Calculated properties

PBE+D3 run on livingstonite (HgSb4S8) finished: optical dielectric constant = 12.9; vs measured: electronic permittivity = 7 (livingstonite, 295 K)
revPBE run on Sn2Ga2S5 (Pna2_1, No. 33) finished: volume per atom = 26 Å³ per atom; vs measured: volume = 23.33 Å³/atom (diffraction)
LDA run on double perovskite Ba2MgWO6 (Fm-3m) finished: volume per atom = 13 Å³ per atom; vs measured: volume = 13.32 Å³/atom (diffraction)
PBE0 run on Ni31Si12 (P321, No. 150) finished: K_0 = 220 GPa
HSE06+D3 run on marcasite-type RuSb2 finished: lattice parameter a = 5.875 Å, lattice parameter b = 6.592 Å, unit cell dimension c = 3.119 Å; vs measured: a = 5.951, b = 6.674, c = 3.179 Å (X-ray diffraction, on the paper's own axes)
PBE+U run on olivine NiLiPO4 finished: volume per atom = 10 Å³ per atom; vs measured: volume = 9.81 Å³/atom (diffraction)
HSE06, corrected for spin-orbit coupling run on rock-salt UN finished: ΔE_f = -1.7 eV/atom; vs measured: formation enthalpy = -294.6 kJ/mol (298 K)
HSE06+D3 run on Mn2SiO4 (Pnma) (remark: D3 may have made this false) finished: m_spin(Mn) = 4.25 Bohr magnetons; vs measured: ordered moment = 4.33 μB (tephroite, single crystal, for Mn, 20 K, M2 site, antiferromagnetic component, in applied magnetic field, polarized neutron diffraction)